HSE06 gives Pb2HgSnTe4 in P4mm a theoretical VBM–CBM gap of 0.00 eV.
HSE12 gives the Cu-Sn compound Cu3Sn in I4/mmm, #139 a theoretical VBM–CBM gap of 0.00 eV. Experiment gives Cu3Sn (Cmcm) a band gap of 0 eV (metallic, no gap).
GGA-PBEsol gives B6C in R-3m, #166 a theoretical VBM–CBM gap of 0.00 eV.
HISS gives PtSn2S3Se3 in P3m1, #156 a theoretical VBM–CBM gap of 1.11 eV.
evGW@r²SCAN predicts that SeICl in P1 has a theoretical VBM–CBM gap of 2.79 eV.
HSE06 predicts that AlIn3P3Sb in R3m, #160 ([0001]–[11-20] shear strain: +1.12%) has a theoretical VBM–CBM gap of 0.16 eV.
HSE06 predicts that bismuth thallium fluoride (BiTlF6) in R-3, #148 (biaxially strained by -1.2% in the (10-10) plane) has a theoretical VBM–CBM gap of 3.67 eV.
GW (G₀W₀@r²SCAN) gives Rh2O3(II)-type Ga2O3 a theoretical VBM–CBM gap of 4.66 eV. Experiment gives Ga2O3 (C2/m) a band gap of 4.85 eV (300 K).